{"formula": "ilmenite-type MgGeO₃", "case": "-1.5% biaxial strain in the (10-10) plane", "xc": "OFR2", "volume per atom [Å^3/atom]": 10, "measured": "unstrained MgGeO3 (R-3): volume 9.67 Å³/atom (diffraction)"}
{"formula": "wurtzite GaAs", "sg": "P63mc", "case": "+3% biaxial strain in the (11-20) plane", "xc": "Tersoff (force field)", "volume per atom [Å^3/atom]": 24, "measured": "unstrained GaAs (F-43m): volume 22.59 Å³/atom (diffraction)"}